First-principles data

HfMn6Sn6 in No. 191
functional: r²SCAN
V/N: 18.7 Å³ per atom

MgBe3O4 in No. 121
functional: r²SCAN
V/N: 7.9 Å³ per atom

HgSe in No. 62
functional: rev-vdW-DF2
V/N: 27.5 Å³ per atom
observed: HgSe (F-43m): volume 27.98 Å³/atom (diffraction)

PdO2 in No. 186
functional: r²SCAN
V/N: 11.8 Å³ per atom

AlB2-type CrB2 in No. 191
functional: GGA-PBEsol
V/N: 7.5 Å³ per atom
observed: volume 7.82 Å³/atom (diffraction)

NiCu2Au5 in No. 123
functional: r²SCAN
V/N: 15.2 Å³ per atom

Y2NiRhSi2 in No. 26
functional: r²SCAN
V/N: 17.5 Å³ per atom

KPt3 in No. 221
functional: r²SCAN
V/N: 17.4 Å³ per atom

TbZr2Co9 in No. 166
functional: r²SCAN
V/N: 13.7 Å³ per atom

FeSi22O44(PO4) in P1
functional: PBE0
V/N: 13.2 Å³ per atom

Sc6Nb2C7 in No. 212
functional: r²SCAN
V/N: 13.2 Å³ per atom

AgAu3Sc4O8 in No. 194
functional: r²SCAN
V/N: 13.8 Å³ per atom